PBEsol run on HfPdSn (space group Cmcm) finished: cell volume per atom = 18 Å^3/atom; vs expt.: HfPdSn (F-43m): volume 20.83 Å³/atom (diffraction)